TPSS gives NiAs-type PtSn in P63/mmc a volume per atom of 20 A^3/atom. Experiment gives it a volume of 19.91 Å³/atom (diffraction).

PBEsol gives AgLaZnIn2 in I4mm (on the lattice of MgLaZnIn2) a resistivity ρ at 300 K of 26 μΩ cm.

PBE0-1/3 predicts that GaGeTe in C2/m (+0.75% uniaxial strain along [100]) has a computed energy gap of 1.7 eV.

MS-PBEl predicts that K₂AsOF₅ in I4mm has a conduction-band effective mass of 0.97 m0.